At the TASK level, UHg2 [P6/mmm] shows a computed band gap of 0.00 eV. At the GGA-PBEsol level, a neutral Sc-on-Y antisite (site 3 of 3) in Y3Sc2GaN6 [Cm] (36-atom cell) shows a computed widest gap near the Fermi level of 0.633 eV and a computed gap between filled and empty levels of 0.633 eV. According to GGA-PBEsol, W at the Co position (W_{Co}) in Co2AlSi2 [P-3m1] (1/12 substitution) has a density of states within about 0.4 eV of the Fermi level of 0.409 states/eV per atom. At the GGA-PBEsol level, a neutral In vacancy (next to 4 P) in In4P3As [Pmm2] (32-atom cell, from the pure elements) shows a defect formation energy of 4.27 eV. According to HSE, MnCo2Al3 [P4/mmm] has a net moment of 0.75 μB/atom. At the r²SCAN level, Au at the Pd position (Au_{Pd}) (site 2 of 3) in Ba2Pd4ZnAs3 [P-4m2] (1/16 substitution) shows a lattice constant a of 4.536 Å, a lattice constant c of 10.23 Å, a mean distance from the doped site to its 4 nearest neighbours of 2.665 Å and a change in volume per atom of 0.584 %. At the GGA-PBEsol level, the (110) face of MgIrRhAl [F-43m] (4.3 Å slab) shows a surface energy of 2.11 J/m2. According to rVV10, Re at the In position (Re_{In}) in Bi2Te3-type In2Te3 (1/14 substitution) has a density of states within about 0.4 eV of the Fermi level of 0.459 states/eV per atom. According to GGA-PBEsol, the (001) face of ScNbSi [P4/nmm] (14.6 Å slab) has a work function of 2.84 eV. At the r²SCAN level, B at the P position (B_{P}) in orthorhombic WP (1/16 substitution) shows a substitution energy of 1.02 eV. At the MS-PBEl level, the (010) face of SrTaF7 [P2_1/m] (14.4 Å slab) shows an ionization energy of 9.25 eV. In the lab, Ag2HgS2 (P21/c) shows a volume of 20.34 Å³/atom (diffraction). According to HSE, imiterite (Ag2HgS2) [P21/c] has a volume of 21.1 Å³/atom.